PET-OMat-S (machine-learned potential) predicts that cubic potassium tantalate (-3.6% biaxial strain in the (001) plane) has a mean atomic volume of 12.3 A^3/atom. In experiments on unstrained KTaO3 (Pm-3m), the volume is 12.69 Å³/atom (298 K, diffraction).
PBE+U predicts that the chromium copper oxide Cr₉Cu₃O₁₆ (space group C2, monoclinic) has a mean atomic volume of 10.9 A^3/atom.
r2SCAN gives NaNbO3 (space group R3c) a mean atomic volume of 11.9 A^3/atom. When it is measured, the volume is 11.93 Å³/atom (84 K, diffraction).
PBE+D3(BJ) gives NbPt₃S₄Se₄ (space group P3m1, trigonal) a mean atomic volume of 19.0 A^3/atom.
PET-OMAD-S (machine-learned potential) predicts that BaCaSb4 (space group Pm) (-3% biaxial strain in the (100) plane) has a mean atomic volume of 29.8 A^3/atom.
SevenNet-0 (machine-learned potential) gives lanthanum scandate (space group R-3c, rhombohedral) a mean atomic volume of 13.6 A^3/atom. Measurements on LaScO3 (Pnma) find a volume of 13.31 Å³/atom (diffraction).
PET-OMat-S (machine-learned potential) predicts that Ti₂SiN (space group R-3m, rhombohedral) has a mean atomic volume of 12.6 A^3/atom.
r2SCAN gives the mercury zinc sulfide HgZnS₂ (space group P3m1, trigonal) (+1% biaxial strain in the (11-20) plane) a mean atomic volume of 22.9 A^3/atom.
SevenNet-0 (machine-learned potential) gives Hf₄CN₂ (space group I4/mmm, tetragonal) a mean atomic volume of 13.7 A^3/atom.
rSCAN gives NbScN₂I₂ (space group P-6m2, hexagonal) a mean atomic volume of 20.7 A^3/atom.
Tersoff (force field) gives GeSi₁₁ (space group Pmm2, orthorhombic) (+3% uniaxial strain along [010]) a mean atomic volume of 20.5 A^3/atom.
PBEsol predicts that CdGeP2 (space group R3m) (-3% biaxial strain in the (0001) plane) has a mean atomic volume of 21.9 A^3/atom. When unstrained CdGeP2 (I-42d) is measured, the volume is 22.15 Å³/atom (diffraction).